First-principles data

compound  symmetry  functional  remark  computed band gap [eV]  lab value
Mg16PtZn12  Cm  r²SCAN  -  0.00  -
La4SrBaO8  Pmc21, orthorhombic  HSE  -  4.60  -
SnPdCu2  Pmmn, orthorhombic  HSE  -  0.00  -
Mo5Fe3Mg2Sr10O30  P-1, triclinic  HSE  -  0.83  -
CeNa2RbBr6  R3, rhombohedral  HSE  -  4.85  -
Pd3Ag2Se2  C2/m  r²SCAN  -  0.00  -
Tl5AtCl4  C2/m, monoclinic  HSE  -  2.71  -
Ag2HfF8  P-3m1  r²SCAN  -  0.85  -
Co10FeMn4Ge5  R-3m, rhombohedral  r²SCAN  -  0.00  -
La6N5F  C2/m, monoclinic  HSE  -  0.00  -
Ni4HfSc2Ge2Si2  Immm, orthorhombic  r²SCAN  -  0.00  -
barium disulfide  Immm, orthorhombic  HSE  -  1.97  BaS2 (C2/c): band gap 2.72 eV (nanostructure, diffuse reflectance)
SnGa3Ni4Y2  P-4m2, tetragonal  r²SCAN  -  0.00  -
Ba2FeInO5  Imma  HSE  -  3.12  -
VCrO3  P1, triclinic  HSE  -  2.54  -
ScPSe2S2  P-1, triclinic  HSE  -  2.25  -
AgIrEuH6  F-43m, cubic  HSE  -  1.73  -
FrCeSe2  R-3m  r2SCAN+rVV10  -  0.93  -
BaP2  C2/m, monoclinic  HSE  -  0.38  -
InCoRbCl6  C2, monoclinic  HSE  -  4.37  -
Ca2SrTe3  P-3m1, trigonal  HSE  -  2.31  -
Ba3Al2HfO8  P-3m1  HSE  -  5.51  -
HgNa4P2  R-3m, rhombohedral  GW (G0W0 from r2SCAN)  -  2.11  -
CoErH6  R-3m, rhombohedral  HSE  4f levels left out  2.33  -
RuY2Si2  P4/mbm, tetragonal  HSE  -  0.00  -
CrYF5  P21/c, monoclinic  HSE  -  4.37  -
Hf4C2SbTe  P-6m2, hexagonal  r²SCAN  -  0.00  -
MgCr4S8  R3m  r²SCAN  -  0.00  -
AlCo8Nb3  P3m1, trigonal  r²SCAN  -  0.00  -
PuSrI4  C2/m, monoclinic  r2SCAN+rVV10  -  0.00  -
silver hexafluorogermanate  P21/c, monoclinic  HSE  -  4.22  -
CuLaSrSeS2  Cmcm, orthorhombic  r2SCAN+rVV10  -  1.63  -